Simulation summary

formula, space group, functional, formation energy [eV per atom], experiment
PdFe3, P6_3/mmc, DFT-r2SCAN, 0.06, -
Ti2Co3Br12, Cm, r2SCAN+U+rVV10, -1.03, -
Sn4Rh2GdLa, Amm2, DFT-r2SCAN, -0.76, -
Cu3TaSeS3, R3m, DFT-HSE06, -0.32, -
Ag3Cs3P2, R-3m, r2SCAN+rVV10, -0.41, -
MnCuK2Br6, P4/mbm, r2SCAN+U+rVV10, -1.28, -
TiIrSn, C2/m, DFT-r2SCAN, -0.66, -
KCuC2N2, R-3m, DFT-r2SCAN, -0.05, -
Ni2ScYSi4, Pmma, DFT-r2SCAN, -0.81, -
ZnCN2, I-4m2, r2SCAN+D4, -0.17, -
Li2AuCl3, R-3m, DFT-r2SCAN, -1.47, -
NbBaKO4, P-1, DFT-r2SCAN, -2.87, -
Co3Li2O5, P-1, r2SCAN+U, -1.53, -
MnO, P4_2/mnm, r2SCAN+U, -1.93, "MnO (manganosite, Fm-3m): formation enthalpy -385.22 kJ/mol, or -1.9963 eV/atom (298 K, calorimetry)"
ReLiO4, P3_121, DFT-r2SCAN, -1.98, "ReLiO4 (phase not stated): formation enthalpy -253.4 kcal/mol, or -1.831 eV/atom (298 K)"
TmAg2Tl, Fm-3m, DFT-r2SCAN, -0.23, -
CdMgSiS4, I-4, HSEsol, -0.96, -
AuCuK2Cl6, C2/m, HSEsol, -1.14, -
RbAuCl4, C2/c, r2SCAN+rVV10, -1.18, formation enthalpy -614 kJ/mol (isoperibol solution calorimetry)
Ni2VReO6, R3, DFT-r2SCAN, -1.70, -
Rb3Pd4F12, P4/mmm, DFT-r2SCAN, -1.99, -
La3Cu3Bi4, I-43d, r2SCAN+rVV10, -0.78, -
VBaHO2, P4/mmm, r2SCAN+U+rVV10, -2.21, -
PtLaSb, P6_3mc, DFT-HSE06, -1.40, -